Calculated properties

Formula, Symmetry, measured, Theory, Remark, Total magnetic moment per atom [Bohr magnetons per atom]
GaZr2, "I4/mcm, tetragonal", -, rVV10, -, 0.00
BaMn2As2, I4/mmm, -, RPBE, in its own antiferromagnetic order, 0.00
Ni2TmB2C, "I4/mmm, tetragonal", -, revTPSS, 4f moments left out, 0.00
Heusler AlTiCo2, -, saturation moment per atom 0.185 μB (L2_1 Heusler), vdW-DF3-opt2, -, 0.25
Magnéli phase V4O7, -, -, r2SCAN+U, -, 0.55
cubic Laves phase Co2Zr, -, -, GGA-PBE, -, 0.00
Fe3Al2Si4, Cmcm, -, MS2, in its own antiferromagnetic order, 0.00
MnBr2, "P-3m1, trigonal", -, r2SCAN+rVV10, in its own antiferromagnetic order, 0.00
α-Sm, "R-3m, rhombohedral", -, LAK, in its own antiferromagnetic order; 4f moments left out, 0.00
spinel MnFe2O4, Fd-3m, "saturation moment per atom 0.657 μB (spinel, 0 K)", LAK, -, 0.71
double perovskite WCoBa2O6, -, "saturation moment per atom 0.21 μB (in a saturating field, 1.6 K, pulsed-field magnetization)", HSEsol, -, 0.30
RhCeAs, "Pnma, orthorhombic", -, HSEsol, -, 0.00
PtGd, "Pnma, orthorhombic", "saturation moment per atom 3.35 μB (polycrystal, 4.2 K, spontaneous magnetization)", rVV10, -, 3.57
Cd2Re2O7, Fd-3m, -, r2SCAN meta-GGA, in its own antiferromagnetic order, 0.00
L12 Ni3Fe, -, "saturation moment per atom 1.22 μB (single crystal, 300 K, atomically ordered, volume magnetization)", HSEsol, -, 1.51
CuBaB2O5, "C2, monoclinic", -, r2SCAN0, -, 0.11